Simulation summary

Cr2WHfN4 [P3m1], -3% biaxial strain in the (0001) plane by GGA-PBEsol (remark: doubtful) → volume 8.9 Å³/atom
w-BN, uniaxially strained by -2.4% along [11̄00] by revPBE → volume 5.9 Å³/atom [measured: unstrained BN (F-43m): volume 5.91 Å³/atom (diffraction)]
HfNb₂TiSi₈ [#38] by PW91 → volume 15.4 Å³/atom
ordered Ga₁.₅In₀.₅O₃ [#8], pressurized to 2.5 GPa by GGA-PBE → volume 11.7 Å³/atom